Computed values

Formula	Symmetry	Case	experiment	Functional	Conduction-band effective mass [m₀]
corundum-type gallium sesquioxide	-	(0001) in-plane biaxial strain of +1%, no out-of-plane cell relaxation	Ga2O3 (alpha (corundum, rhombohedral), R-3c): electron mass = 0.316 m_e (film, along c, infrared ellipsometry)	PBE	0.20
SnCO4	P321	-	-	r2SCAN	0.38